Relaxed structures from a DFT study of interstitial Ni in Cu2O (Pn-3m)

They can include metastable forms and reference structures, such as a clean host or a free molecule. Learned potentials proposed many of the starting structures, and made any amorphous part.

A periodic cell (36 Cu, 1 Ni and 18 O atoms), relaxed in r2SCAN:
55
Lattice="0 -4.2466 -8.4931 -8.4931 0 4.2466 -4.2466 8.4931 0" pbc="T T T"
Cu -0.265 -4.135 -8.366
O -3.173 1.003 -7.43
Cu -4.163 2.166 -6.404
Cu -6.363 4.246 -6.374
Cu -4.315 -2.167 -6.339
Cu -2.138 -0.032 -6.348
O -1.086 -1.079 -5.284
O -5.303 -0.99 -5.327
O -9.546 3.169 -5.348
O -5.184 3.265 -5.34
Cu -10.506 1.861 -4.351
Cu -8.189 4.147 -4.385
Cu -4.239 0.047 -4.265
Cu -6.326 2.239 -4.316
Ni -10.592 4.274 -4.254
Cu -2.127 -2.115 -4.198
Cu -8.488 0.008 -4.242
Cu -2.107 2.11 -4.189
Cu -4.125 4.279 -4.218
Cu -6.472 -1.816 -4.14
O -7.447 1.204 -3.282
O -7.421 -3.148 -3.152
O -3.186 1.052 -3.155
O -7.427 5.324 -3.15
Cu -4.318 -2.112 -2.166
Cu -6.441 0.074 -2.225
Cu -8.518 2.199 -2.165
Cu -8.504 -2.1 -2.108
Cu -2.139 -0.036 -2.122
Cu -4.243 2.123 -2.121
Cu -6.337 4.285 -2.12
Cu -4.157 6.367 -2.084
Cu -10.683 4.365 -1.846
O -5.416 -1.031 -1.163
O -5.301 3.19 -1.084
O -5.289 7.423 -1.092
O -9.548 3.17 -0.99
Cu -6.39 2.136 -0.058
Cu -6.352 6.366 -0.055
Cu -8.519 0.019 -0.029
Cu -4.353 -0.03 -0.035
Cu -8.468 4.229 0.031
Cu -4.242 4.207 0.01
Cu -10.61 6.375 -0.005
Cu -2.156 2.019 0.065
O -7.444 1.082 0.994
O -7.402 5.333 1.027
O -3.292 0.984 1.086
O -11.558 5.286 1.154
Cu -6.296 -0.115 1.833
Cu -6.341 4.294 2.089
Cu -8.457 6.376 2.096
Cu -8.468 2.061 2.167
Cu -10.536 4.189 2.224
O -9.53 3.064 3.285

A periodic cell (80 Cu, 1 Ni and 40 O atoms), relaxed in r2SCAN:
121
Lattice="4.2466 8.4931 8.4931 8.4931 -4.2466 8.4931 4.2466 8.4931 -8.4931" pbc="T T T"
Cu 6.383 10.685 -4.269
Cu 6.655 6.292 -4.177
Ni 4.258 6.408 -4.236
O 5.347 5.301 -3.174
O 5.279 9.657 -3.233
Cu 8.451 6.374 -2.157
Cu 6.293 8.504 -2.216
Cu 2.132 4.227 -2.1
Cu 6.392 4.243 -2.082
Cu 8.467 10.614 -2.146
Cu 4.324 6.225 -1.838
O 7.34 7.432 -1.139
O 7.403 11.667 -1.084
O 3.202 3.159 -1.048
Cu 8.4 8.498 -0.081
Cu 8.492 12.734 -0.063
Cu 2.115 2.118 0.01
Cu 6.39 2.115 0.024
Cu 4.254 4.239 0.01
Cu 8.498 4.266 0.015
Cu 6.32 6.368 -0.033
Cu 10.6 6.406 -0.018
Cu 6.343 10.611 -0.02
Cu 10.558 10.627 -0.031
Cu 8.499 16.976 0.012
O 5.288 9.556 1.05
O 9.466 9.553 0.981
O 9.557 13.821 0.955
O 1.027 1.089 1.079
O 5.316 1.058 1.067
O 5.306 5.306 1.082
O 9.529 5.37 1.051
Cu 8.386 14.96 1.848
Cu 2.112 0.027 2.122
Cu 4.258 2.138 2.105
Cu 6.38 4.262 2.141
Cu 10.615 4.333 2.112
Cu 4.242 6.358 2.15
Cu 8.451 6.406 2.113
Cu 12.693 6.413 2.127
Cu 6.34 8.499 2.12
Cu 10.539 8.538 2.071
Cu 8.426 10.591 2.081
Cu 10.572 12.801 2.103
Cu 8.519 2.128 2.167
Cu 6.384 12.74 2.174
O 3.236 -1.026 3.128
O 3.205 3.222 3.148
O 11.626 7.524 3.147
O 7.433 3.197 3.2
O 11.629 3.196 3.153
O 7.406 7.455 3.192
O 7.409 11.614 3.21
O 11.616 11.764 3.209
Cu 12.602 4.552 4.092
Cu 4.271 0.036 4.199
Cu 10.347 2.192 4.166
Cu 4.268 4.26 4.225
Cu 6.371 6.367 4.244
Cu 10.642 6.387 4.213
Cu 8.501 8.486 4.246
Cu 12.686 8.567 4.223
Cu 10.572 10.662 4.25
Cu 8.473 -0.044 4.285
Cu 6.371 2.136 4.258
Cu 8.534 4.228 4.255
Cu 6.342 10.566 4.267
Cu 12.718 12.792 4.267
Cu 8.587 12.49 4.355
O 9.518 1.015 5.349
O 5.304 1.071 5.304
O 5.326 5.299 5.305
O 9.642 5.272 5.287
O 5.3 9.511 5.349
O 9.573 9.535 5.306
O 13.785 9.566 5.306
O 13.824 13.799 5.34
Cu 8.581 6.343 6.338
Cu 8.492 -2.143 6.387
Cu 6.359 0.003 6.362
Cu 8.463 2.079 6.398
Cu 6.392 4.242 6.362
Cu 10.668 4.189 6.37
Cu 4.269 6.366 6.365
Cu 12.753 6.434 6.382
Cu 6.401 8.456 6.371
Cu 10.644 8.498 6.378
Cu 14.834 8.481 6.352
Cu 8.516 10.618 6.357
Cu 12.762 10.615 6.406
Cu 14.876 12.723 6.386
O 7.431 -1.054 7.416
O 7.424 3.175 7.44
O 7.516 7.413 7.387
O 15.942 11.661 7.431
O 11.638 3.13 7.524
O 11.689 7.456 7.471
O 11.701 11.67 7.468
Cu 6.418 6.363 8.421
Cu 8.444 0.007 8.522
Cu 8.489 4.233 8.493
Cu 12.695 4.227 8.536
Cu 10.628 6.359 8.493
Cu 8.532 8.487 8.476
Cu 12.767 8.505 8.527
Cu 14.889 10.61 8.516
Cu 10.536 2.116 8.576
O 9.564 5.287 9.539
O 9.456 1.069 9.626
O 13.827 9.562 9.594
Cu 10.581 0.027 10.635
Cu 10.602 4.23 10.624
Cu 8.536 6.406 10.565
Cu 12.724 6.356 10.617
Cu 10.607 8.473 10.622
Cu 8.41 2.169 10.664
O 11.67 3.182 11.69
O 11.672 7.415 11.682
Cu 10.606 2.136 12.754
Cu 12.723 4.228 12.769
Cu 10.631 6.346 12.75

A periodic cell (36 Cu, 1 Ni and 18 O atoms), relaxed in r2SCAN with forces of up to 0.16 eV/Å left:
55
Lattice="0 -4.2466 -8.4931 -8.4931 0 4.2466 -4.2466 8.4931 0" pbc="T T T"
O -3.056 0.865 -7.557
Cu -6.04 4.161 -6.809
Cu -4.117 1.93 -6.511
Cu -4.177 -2.209 -6.26
Cu -2.108 -0.149 -6.349
O -5.163 3.04 -5.483
O -5.34 -1.087 -5.337
O -1.127 -1.168 -5.171
O -9.613 3.377 -5.159
Cu -6.75 3.945 -4.602
Cu -6.088 1.717 -4.363
Cu -4.156 4.123 -4.364
Cu -4.242 -0.017 -4.302
Cu -6.436 -2.098 -4.235
Cu -8.468 0.034 -4.234
Cu -10.578 2.156 -4.195
Cu -2.374 -2.044 -4.108
Ni -8.795 4.531 -3.976
O -7.49 -3.184 -3.169
O -7.452 1.147 -3.199
O -3.233 1.099 -3.213
O -7.759 5.613 -2.898
Cu -4.342 2.177 -2.202
Cu -8.483 2.314 -2.179
Cu -2.197 0.034 -2.136
Cu -10.638 4.291 -2.072
Cu -6.632 4.389 -2.069
Cu -4.386 6.312 -2.106
Cu -8.564 -2.186 -2.048
Cu -6.539 0.12 -1.994
Cu -4.573 -1.884 -1.833
O -5.437 3.272 -1.193
O -5.391 7.452 -1.081
O -9.539 3.271 -0.981
O -5.599 -0.837 -0.752
Cu -6.42 2.2 -0.061
Cu -4.273 4.223 -0.128
Cu -10.591 2.152 0.029
Cu -2.077 2.18 -0.046
Cu -6.454 6.421 0.033
Cu -8.559 -0.011 0.053
Cu -4.329 0.155 0.128
Cu -8.538 4.361 0.13
Cu -10.836 6.429 0.171
O -7.436 1.103 1.013
O -3.08 1.119 1.045
O -11.826 5.21 1.12
O -7.496 5.444 1.206
Cu -8.467 2.172 2.09
Cu -10.648 4.236 2.124
Cu -6.389 4.278 2.126
Cu -6.409 0.13 2.199
Cu -8.445 6.585 2.331
O -9.503 3.243 3.158
Cu -8.482 0.013 4.162

A periodic cell (36 Cu, 1 Ni and 18 O atoms, charge +2, net moment 2 μB), relaxed in HSE06 with forces of up to 0.11 eV/Å left:
55
Lattice="0 -4.2466 -8.4931 -8.4931 0 4.2466 -4.2466 8.4931 0" pbc="T T T"
Cu -0.245 -4.134 -8.376
O -3.198 1.016 -7.427
Cu -4.284 -2.128 -6.356
Cu -4.201 2.15 -6.385
Cu -6.365 4.255 -6.372
Cu -2.156 -0.013 -6.336
O -5.284 -0.989 -5.318
O -1.092 -1.044 -5.264
O -9.538 3.138 -5.337
O -5.207 3.281 -5.334
Cu -10.519 1.809 -4.354
Cu -8.227 4.139 -4.364
Cu -6.315 2.221 -4.307
Ni -10.605 4.269 -4.262
Cu -2.139 -2.101 -4.201
Cu -8.488 0.005 -4.245
Cu -4.216 0.045 -4.248
Cu -4.156 4.294 -4.2
Cu -6.459 -1.773 -4.134
O -7.446 1.187 -3.285
O -7.431 -3.122 -3.161
O -7.449 5.308 -3.176
O -3.168 1.065 -3.147
Cu -4.316 -2.117 -2.171
Cu -6.427 0.094 -2.198
Cu -8.52 2.171 -2.162
Cu -8.53 -2.069 -2.095
Cu -2.11 -0.018 -2.119
Cu -4.238 2.127 -2.119
Cu -6.36 4.269 -2.124
Cu -4.155 6.37 -2.085
Cu -10.713 4.361 -1.872
O -5.41 -1.045 -1.149
O -5.309 3.186 -1.089
O -5.266 7.434 -1.072
O -9.578 3.183 -1.048
Cu -4.321 -0.039 -0.051
Cu -6.339 6.352 -0.053
Cu -8.511 0.033 0.003
Cu -10.601 2.114 0.038
Cu -6.383 2.139 -0.04
Cu -8.472 4.216 -0.01
Cu -4.262 4.216 0.003
Cu -10.604 6.373 -0.004
Cu -2.167 2.034 0.061
O -7.406 1.065 1.041
O -7.398 5.3 1.004
O -3.282 0.981 1.087
O -11.554 5.298 1.139
Cu -6.264 -0.119 1.85
Cu -6.334 4.278 2.084
Cu -8.45 6.333 2.076
Cu -8.453 2.078 2.165
Cu -10.542 4.162 2.196
O -9.526 3.067 3.286

A periodic cell (36 Cu, 1 Ni and 18 O atoms, charge +1, net moment 1 μB), relaxed in HSE06:
55
Lattice="0 -4.2466 -8.4931 -8.4931 0 4.2466 -4.2466 8.4931 0" pbc="T T T"
Cu -0.274 -4.138 -8.38
O -3.171 1.024 -7.439
Cu -4.179 2.155 -6.397
Cu -6.362 4.245 -6.374
Cu -4.299 -2.156 -6.347
Cu -2.143 -0.019 -6.349
O -1.09 -1.063 -5.283
O -5.304 -1.01 -5.318
O -9.538 3.169 -5.347
O -5.197 3.265 -5.338
Cu -10.509 1.857 -4.363
Cu -8.176 4.145 -4.371
Cu -4.237 0.033 -4.258
Cu -6.308 2.212 -4.309
Ni -10.591 4.277 -4.255
Cu -2.127 -2.109 -4.202
Cu -8.49 0.008 -4.242
Cu -2.114 2.105 -4.196
Cu -4.155 4.279 -4.197
Cu -6.471 -1.811 -4.131
O -7.452 1.188 -3.282
O -7.429 -3.147 -3.155
O -3.19 1.053 -3.157
O -7.422 5.324 -3.151
Cu -4.305 -2.112 -2.157
Cu -6.438 0.087 -2.202
Cu -8.514 2.183 -2.152
Cu -8.517 -2.096 -2.093
Cu -2.132 -0.025 -2.127
Cu -4.242 2.123 -2.12
Cu -6.344 4.276 -2.114
Cu -4.172 6.367 -2.096
Cu -10.693 4.357 -1.832
O -5.415 -1.036 -1.156
O -5.295 3.191 -1.082
O -5.293 7.424 -1.092
O -9.554 3.167 -0.998
Cu -4.325 -0.029 -0.055
Cu -6.349 6.361 -0.05
Cu -8.521 0.024 -0.02
Cu -6.381 2.143 -0.049
Cu -8.467 4.228 0.019
Cu -4.242 4.22 0.004
Cu -10.61 6.374 -0.005
Cu -2.173 2.042 0.061
O -7.439 1.086 1
O -7.396 5.319 1.026
O -3.28 0.981 1.088
O -11.56 5.291 1.146
Cu -6.289 -0.107 1.819
Cu -6.336 4.28 2.09
Cu -8.448 6.367 2.083
Cu -8.47 2.078 2.156
Cu -10.54 4.174 2.202
O -9.527 3.078 3.287

A periodic cell (36 Cu, 1 Ni and 18 O atoms), relaxed in HSE06:
55
Lattice="0 -4.2466 -8.4931 -8.4931 0 4.2466 -4.2466 8.4931 0" pbc="T T T"
O -3.084 1.046 -7.319
Cu -6.391 4.264 -6.464
Cu -4.274 -2.202 -6.356
Cu -6.335 -0.027 -6.377
Cu -2.012 -0.055 -6.342
Cu -4.231 2.12 -6.324
O -0.949 -1.141 -5.357
O -9.476 3.17 -5.355
O -5.376 3.192 -5.371
O -5.375 -1.175 -5.295
Cu -6.454 -2.255 -4.277
Cu -2.124 -2.13 -4.322
Cu -8.493 0.015 -4.281
Cu -4.376 0.039 -4.342
Cu -6.399 2.12 -4.272
Cu -8.449 4.259 -4.3
Cu -4.372 4.307 -4.298
Cu -10.09 2.09 -3.927
O -3.426 1.349 -3.462
O -7.516 -3.382 -3.29
O -7.406 1.022 -3.178
O -7.417 5.314 -3.217
Cu -2.392 0.264 -2.43
Ni -4.547 6.62 -2.421
Cu -8.471 -2.241 -2.215
Cu -4.26 -2.139 -2.169
Cu -4.387 2.245 -2.178
Cu -10.584 4.211 -2.188
Cu -6.358 -0.047 -2.118
Cu -8.362 2.139 -2.057
Cu -6.321 4.32 -2.067
O -1.377 -0.805 -1.39
O -5.299 -1.105 -1.062
O -9.427 3.29 -1.079
O -5.377 3.158 -0.943
Cu -3.794 6.09 -0.438
Cu -0.185 0.046 -0.24
Cu -6.39 6.48 -0.194
Cu -2.156 2.215 -0.088
Cu -10.639 2.318 -0.105
Cu -8.5 0.016 -0.016
Cu -4.255 0.01 -0.036
Cu -8.371 4.349 -0.005
Cu -10.696 6.412 -0.016
Cu -6.454 2.086 0.073
Cu -4.212 3.908 0.321
O -3.183 1.113 0.978
O -7.26 5.386 1.032
O -11.882 5.452 0.993
O -7.539 1.081 1.147
Cu -8.609 2.237 2.097
Cu -10.81 4.457 2.124
Cu -8.385 6.404 2.07
Cu -6.495 -0.112 2.155
O -9.666 3.366 3.102

A periodic cell (36 Cu, 1 Ni and 18 O atoms, charge +2), relaxed in HSE06:
55
Lattice="0 -4.2466 -8.4931 -8.4931 0 4.2466 -4.2466 8.4931 0" pbc="T T T"
O -3.172 0.961 -7.492
O -3.042 -3.096 -7.242
Cu -2.096 -0.081 -6.402
Cu -4.217 2.01 -6.41
Cu -4.232 -2.02 -6.347
Cu -6.278 4.229 -6.265
O -5.372 -0.881 -5.466
O -1.031 -1.136 -5.314
O -5.249 3.056 -5.303
O -9.586 3.207 -5.296
Cu -6.744 -1.941 -4.78
Cu -2.237 -2.068 -4.266
Cu -8.563 -0.05 -4.342
Cu -6.334 1.999 -4.262
Cu -10.631 2.078 -4.28
Cu -8.104 3.776 -4.275
Cu -4.266 4.213 -4.267
Cu -8.248 -4.149 -4.194
Cu -4.305 0.003 -4.24
Cu -2.144 1.957 -4.178
O -7.453 0.947 -3.258
Ni -9.529 5.495 -3.224
O -7.694 5.506 -3.161
O -7.114 -3.098 -3.142
O -3.234 0.957 -3.073
Cu -8.5 1.999 -2.16
Cu -6.573 4.363 -2.197
Cu -8.319 -2.101 -2.089
Cu -6.356 0.033 -2.086
Cu -4.312 2.137 -2.139
Cu -4.241 6.43 -2.12
Cu -2.057 0.023 -2.011
Cu -10.84 3.857 -2.033
Cu -3.979 -1.77 -1.744
O -5.432 3.286 -1.222
O -9.563 2.989 -1.02
O -5.144 7.544 -0.957
O -5.298 -0.845 -0.855
Cu -6.406 2.192 -0.091
Cu -8.572 4.229 -0.07
Cu -4.308 4.261 -0.12
Cu -8.485 -0.024 -0.009
Cu -2.082 2.153 0.045
Cu -6.311 6.476 -0.015
Cu -10.632 6.473 0.062
Cu -4.172 0.175 0.182
O -7.533 5.43 0.881
O -7.417 1.101 1.014
O -11.758 5.355 0.995
Cu -6.438 4.38 1.923
Cu -8.568 2.133 2.003
Cu -10.705 4.271 2.048
Cu -8.58 6.417 2.046
Cu -6.357 0.069 2.121
O -9.643 3.169 3.072

A periodic cell (36 Cu, 1 Ni and 18 O atoms, charge +2, net moment 2 μB), relaxed in HSE06 with forces of up to 0.13 eV/Å left:
55
Lattice="0 -4.2466 -8.4931 -8.4931 0 4.2466 -4.2466 8.4931 0" pbc="T T T"
O -3.117 0.993 -7.507
Cu -2.069 -0.072 -6.426
Cu -4.152 2.026 -6.407
Cu -6.242 4.197 -6.372
Cu -4.19 -2.175 -6.346
Cu -6.27 -0.128 -6.277
O -0.994 -1.148 -5.383
O -5.189 3.092 -5.333
O -9.561 3.341 -5.268
O -5.319 -1.342 -5.118
Cu -7.306 -1.717 -4.613
Cu -7.883 3.81 -4.395
Cu -2.131 -2.096 -4.283
Cu -8.671 0.185 -4.304
Cu -6.243 2.02 -4.267
Cu -10.608 2.167 -4.283
Cu -4.239 4.249 -4.258
Cu -4.279 -0.089 -4.198
Cu -2.131 2.095 -4.221
Cu -12.649 4.241 -4.232
Ni -5.304 -2.954 -3.812
O -7.184 -3.214 -3.236
O -7.451 1.083 -3.236
O -3.249 1.059 -3.181
O -7.601 5.443 -3.234
Cu -8.329 -2.17 -2.159
Cu -6.505 4.348 -2.157
Cu -6.407 0.04 -2.12
Cu -2.172 0.039 -2.081
Cu -8.459 2.147 -2.109
Cu -4.31 2.164 -2.141
Cu -4.341 6.442 -2.097
Cu -10.614 4.155 -1.994
Cu -4.147 -1.982 -1.914
O -5.404 3.26 -1.131
O -5.339 -0.953 -0.978
O -9.479 3.17 -0.953
O -5.363 7.491 -0.981
Cu -8.503 -0.024 -0.049
Cu -2.09 2.149 -0.018
Cu -6.411 2.171 -0.033
Cu -4.281 4.247 -0.05
Cu -4.211 0.071 0.061
Cu -8.427 4.278 0.106
Cu -6.373 6.37 0.092
Cu -10.661 6.456 0.052
O -7.488 1.094 1.018
O -3.057 1.061 1.104
O -11.784 5.404 1.051
O -7.36 5.295 1.227
Cu -8.668 2.161 1.949
Cu -6.398 0.092 2.12
Cu -10.702 4.343 2.085
Cu -8.517 6.431 2.162
O -9.622 3.257 3.105

A periodic cell (36 Cu, 1 Ni and 18 O atoms, charge +2, net moment 2 μB), relaxed in DD-RSH-CAM with forces of up to 0.11 eV/Å left:
55
Lattice="0 -4.2466 -8.4931 -8.4931 0 4.2466 -4.2466 8.4931 0" pbc="T T T"
Cu -0.287 -4.143 -8.361
O -3.214 1.019 -7.423
Cu -6.333 0.031 -6.387
Cu -2.153 -0.017 -6.36
Cu -4.204 2.158 -6.395
Cu -6.364 4.253 -6.371
Cu -4.282 -2.146 -6.347
O -9.517 3.138 -5.361
O -5.268 -0.999 -5.323
O -1.095 -1.024 -5.263
O -5.232 3.247 -5.333
Cu -10.504 1.767 -4.378
Cu -8.187 4.147 -4.379
Cu -6.311 2.17 -4.29
Ni -10.605 4.267 -4.258
Cu -2.119 -2.11 -4.207
Cu -8.488 0.007 -4.247
Cu -4.233 0.05 -4.238
Cu -2.116 2.126 -4.2
Cu -4.202 4.279 -4.195
Cu -6.472 -1.736 -4.111
O -7.448 1.154 -3.248
O -7.439 5.317 -3.171
O -7.455 -3.125 -3.136
O -3.172 1.067 -3.15
Cu -4.302 -2.126 -2.163
Cu -6.406 0.09 -2.152
Cu -8.525 2.173 -2.17
Cu -8.529 -2.041 -2.091
Cu -2.127 -0.008 -2.104
Cu -4.238 2.127 -2.121
Cu -6.347 4.261 -2.142
Cu -4.172 6.38 -2.089
Cu -10.732 4.329 -1.851
O -5.37 -1.052 -1.127
O -5.306 3.186 -1.093
O -5.281 7.427 -1.078
O -9.573 3.172 -1.048
Cu -4.276 -0.023 -0.055
Cu -8.497 0.037 -0.004
Cu -6.368 2.128 -0.048
Cu -2.169 2.087 0.043
Cu -8.484 4.217 -0.004
Cu -4.246 4.21 -0.01
Cu -10.607 6.373 -0.004
Cu -6.36 6.363 -0.046
O -7.41 1.081 1.041
O -7.392 5.28 1.006
O -3.252 1.012 1.085
O -11.597 5.307 1.12
Cu -6.244 -0.078 1.833
Cu -8.447 6.302 2.08
Cu -8.45 2.08 2.169
Cu -10.564 4.167 2.151
O -9.524 3.102 3.248

A periodic cell (36 Cu, 1 Ni and 18 O atoms, charge +1, net moment 1 μB), relaxed in DD-RSH-CAM:
55
Lattice="0 -4.2466 -8.4931 -8.4931 0 4.2466 -4.2466 8.4931 0" pbc="T T T"
O -3.184 1.01 -7.43
Cu -4.293 -2.143 -6.352
Cu -2.142 -0.027 -6.355
Cu -4.186 2.144 -6.394
Cu -6.36 4.245 -6.374
O -9.527 3.155 -5.359
O -1.097 -1.059 -5.273
O -5.292 -0.995 -5.327
O -5.21 3.252 -5.339
Cu -10.514 1.831 -4.36
Cu -8.151 4.133 -4.377
Cu -4.24 0.044 -4.252
Cu -6.306 2.187 -4.302
Ni -10.591 4.274 -4.253
Cu -2.126 -2.118 -4.204
Cu -8.491 0.01 -4.243
Cu -2.117 2.115 -4.191
Cu -4.173 4.27 -4.198
Cu -6.466 -1.784 -4.134
O -7.45 1.175 -3.266
O -3.187 1.058 -3.154
O -7.439 -3.134 -3.142
O -7.422 5.325 -3.147
Cu -4.299 -2.111 -2.153
Cu -6.425 0.087 -2.182
Cu -8.522 -2.085 -2.085
Cu -2.133 -0.016 -2.12
Cu -4.242 2.123 -2.12
Cu -8.514 2.175 -2.145
Cu -6.343 4.267 -2.123
Cu -4.179 6.366 -2.1
Cu -10.699 4.357 -1.815
O -5.4 -1.039 -1.14
O -5.298 3.187 -1.086
O -5.294 7.423 -1.097
O -9.548 3.165 -0.996
Cu -4.308 -0.02 -0.054
Cu -6.377 2.135 -0.053
Cu -8.512 0.021 -0.024
Cu -8.474 4.232 0.023
Cu -4.239 4.21 -0.002
Cu -10.611 6.373 -0.005
Cu -6.35 6.37 -0.049
Cu -0.3 0.118 0.12
Cu -2.174 2.065 0.054
O -7.444 1.089 0.998
O -7.389 5.315 1.016
O -3.267 0.994 1.089
O -11.575 5.294 1.131
Cu -6.285 -0.108 1.802
Cu -8.47 2.086 2.148
Cu -6.338 4.288 2.096
Cu -8.443 6.356 2.074
Cu -10.552 4.175 2.183
O -9.528 3.09 3.271

A periodic cell (36 Cu, 1 Ni and 18 O atoms), relaxed in DD-RSH-CAM:
55
Lattice="0 -4.2466 -8.4931 -8.4931 0 4.2466 -4.2466 8.4931 0" pbc="T T T"
O -3.084 1.034 -7.273
Cu -6.385 4.261 -6.473
Cu -4.274 -2.211 -6.361
Cu -2.018 -0.06 -6.3
Cu -4.232 2.114 -6.298
O -5.383 3.195 -5.369
O -5.37 -1.155 -5.323
O -0.94 -1.149 -5.348
O -9.459 3.173 -5.339
Cu -6.443 -2.23 -4.296
Cu -2.126 -2.133 -4.32
Cu -8.498 0.009 -4.285
Cu -4.374 0.044 -4.348
Cu -6.407 2.123 -4.269
Cu -8.436 4.261 -4.295
Cu -4.371 4.311 -4.313
Cu -10.063 2.081 -3.892
O -3.421 1.337 -3.443
O -7.509 -3.35 -3.307
O -7.425 1.028 -3.179
O -7.419 5.314 -3.212
Cu -2.381 0.246 -2.432
Ni -4.521 6.598 -2.407
Cu -8.465 -2.226 -2.225
Cu -4.262 -2.133 -2.176
Cu -4.39 2.229 -2.172
Cu -10.599 4.232 -2.192
Cu -6.363 -0.039 -2.132
Cu -6.335 4.297 -2.064
Cu -8.36 2.148 -2.045
O -1.357 -0.832 -1.415
O -5.296 -1.092 -1.077
O -9.453 3.29 -1.088
O -5.378 3.138 -0.943
Cu -3.764 6.096 -0.403
Cu -0.177 0.059 -0.256
Cu -6.402 6.467 -0.199
Cu -2.155 2.21 -0.089
Cu -10.649 2.314 -0.099
Cu -8.495 0.024 -0.019
Cu -4.252 0.011 -0.041
Cu -8.408 4.346 -0.008
Cu -10.695 6.422 -0.039
Cu -6.453 2.08 0.075
Cu -4.218 3.906 0.331
O -3.178 1.11 0.976
O -7.299 5.38 1.024
O -11.882 5.461 0.97
O -7.537 1.085 1.147
Cu -8.611 2.237 2.093
Cu -6.357 4.227 2.102
Cu -10.808 4.462 2.118
Cu -8.396 6.4 2.077
Cu -6.466 -0.097 2.156
O -9.669 3.358 3.101

A periodic cell (36 Cu, 1 Ni and 18 O atoms, charge +2), relaxed in DD-RSH-CAM with forces of up to 0.10 eV/Å left:
55
Lattice="0 -4.2466 -8.4931 -8.4931 0 4.2466 -4.2466 8.4931 0" pbc="T T T"
O -3.168 0.979 -7.481
Cu -2.084 -0.064 -6.417
Cu -4.187 2.036 -6.393
Cu -6.258 4.234 -6.374
Cu -4.2 -2.208 -6.255
Cu -6.206 -0.162 -6.254
O -0.983 -1.127 -5.389
O -9.591 3.16 -5.382
O -5.229 3.115 -5.338
O -5.319 -1.394 -4.996
Cu -7.343 -1.727 -4.653
Cu -8.049 3.835 -4.447
Cu -2.156 -2.059 -4.302
Cu -8.662 0.196 -4.312
Cu -10.647 2.093 -4.309
Cu -6.29 2.061 -4.273
Cu -4.26 4.248 -4.27
Cu -2.141 2.094 -4.22
Cu -12.601 4.243 -4.24
Cu -4.277 -0.095 -4.128
Ni -5.299 -2.839 -3.625
O -7.683 5.494 -3.29
O -7.126 -3.182 -3.247
O -7.45 1.086 -3.238
O -3.237 1.072 -3.146
Cu -8.307 -2.149 -2.16
Cu -6.566 4.384 -2.207
Cu -2.145 0.043 -2.072
Cu -6.395 0.069 -2.094
Cu -8.474 2.136 -2.116
Cu -4.323 2.186 -2.139
Cu -4.326 6.427 -2.127
Cu -10.623 4.144 -1.999
Cu -8.261 6.566 -1.756
O -5.442 3.299 -1.173
O -9.494 3.162 -0.966
O -5.32 7.491 -0.994
O -5.342 -0.914 -0.93
Cu -8.482 -0.009 -0.059
Cu -6.405 2.188 -0.053
Cu -4.31 4.24 -0.06
Cu -2.078 2.169 -0.015
Cu -10.656 6.444 0.042
Cu -4.225 0.12 0.104
Cu -8.402 4.255 0.076
Cu -6.307 6.357 0.078
O -7.457 1.097 1.011
O -11.776 5.374 1.026
O -3.061 1.113 1.124
O -7.277 5.235 1.178
Cu -8.65 2.154 1.919
Cu -6.392 0.027 2.079
Cu -10.69 4.305 2.059
Cu -8.482 6.32 2.088
O -9.584 3.244 3.093

A periodic cell (36 Cu and 18 O atoms), relaxed in DD-RSH-CAM with forces of up to 0.23 eV/Å left:
54
Lattice="0 -4.2466 -8.4931 -8.4931 0 4.2466 -4.2466 8.4931 0" pbc="T T T"
O -3.157 1.061 -7.392
Cu -4.235 -2.136 -6.352
Cu -6.365 4.244 -6.364
Cu -6.346 -0.01 -6.341
Cu -2.101 -0.011 -6.337
Cu -4.232 2.121 -6.343
O -5.298 -1.088 -5.282
O -1.041 -1.085 -5.286
O -9.54 3.175 -5.298
O -5.309 3.183 -5.3
Cu -6.361 -2.15 -4.226
Cu -2.108 -2.14 -4.225
Cu -8.479 0 -4.224
Cu -4.247 0 -4.233
Cu -10.59 2.111 -4.209
Cu -6.359 2.12 -4.23
Cu -8.481 4.234 -4.232
Cu -4.243 4.241 -4.232
O -7.424 -3.214 -3.169
O -7.415 1.058 -3.161
O -3.197 1.088 -3.181
O -7.421 5.295 -3.165
Cu -8.477 -2.148 -2.104
Cu -6.357 -0.009 -2.103
Cu -2.137 0.017 -2.13
Cu -8.474 2.122 -2.102
Cu -4.248 2.142 -2.102
Cu -10.598 4.232 -2.104
Cu -6.356 4.246 -2.093
Cu -8.482 6.359 -2.109
Cu -4.245 6.369 -2.117
O -5.319 7.438 -1.074
O -5.297 -1.076 -1.047
O -9.523 3.189 -1.038
O -5.295 3.194 -1.019
Cu -8.48 -0.013 0.022
Cu -4.236 -0.005 0.008
Cu -10.607 2.137 0.011
Cu -6.358 2.126 0.033
Cu -2.114 2.126 0.01
Cu -4.223 4.245 0.046
Cu -8.46 4.25 0.025
Cu -10.606 6.36 0.017
Cu -6.356 6.372 0.009
Cu -4.249 8.483 0
O -7.426 1.057 1.084
O -3.175 1.062 1.067
O -11.671 5.303 1.079
O -7.396 5.309 1.09
Cu -6.365 -0.01 2.14
Cu -8.487 2.122 2.142
Cu -10.608 4.248 2.142
Cu -8.472 6.364 2.14
O -9.542 3.189 3.203
